{"compound": "B2 TiRu", "space_group": "Pm-3m", "system": "+2.4% uniaxial strain along [110]", "method": "PET-OMat-S (machine-learned potential)", "remark": "without LO-TO splitting", "highest zone-center phonon frequency [cm-1]": 217}
{"compound": "InC", "space_group": "P63mc, #186", "system": "on the lattice of InN", "method": "r2SCAN meta-GGA", "remark": "without LO-TO splitting", "highest zone-center phonon frequency [cm-1]": 606}
{"compound": "Pb2Zr2N3F3", "space_group": "Pmmm, #47", "method": "PET-MAD-S 1.6 (machine-learned potential)", "remark": "without LO-TO splitting", "highest zone-center phonon frequency [cm-1]": 795}
{"compound": "RuAl2", "space_group": "I4/mmm", "system": "-1% uniaxial strain along [100]", "method": "DFT (PBE)", "remark": "without LO-TO splitting", "highest zone-center phonon frequency [cm-1]": 439}
{"compound": "hcp Ag", "space_group": "P63/mmc", "method": "RPBE", "remark": "without LO-TO splitting", "highest zone-center phonon frequency [cm-1]": 145}
{"compound": "tetrataenite (FeNi)", "method": "AM05", "remark": "without LO-TO splitting", "highest zone-center phonon frequency [cm-1]": 309}
{"compound": "rhombohedral barium titanate", "space_group": "R3m, #160", "system": "+2% uniaxial strain along [0001]", "method": "DFT (PBE)", "remark": "without LO-TO splitting", "highest zone-center phonon frequency [cm-1]": 562, "experiment": "unstrained BaTiO3 (R3m): highest zone-centre phonon = 522 cm⁻¹ (single crystal, Raman scattering)"}
{"compound": "yttrium tantalate", "space_group": "P-4m2, #115", "method": "MACE-MPA-0 (machine-learned potential)", "remark": "without LO-TO splitting", "highest zone-center phonon frequency [cm-1]": 655, "experiment": "YTaO4 (M fergusonite (monoclinic)): highest zone-centre phonon = 825 cm⁻¹ (Raman-active modes only, Raman spectroscopy)"}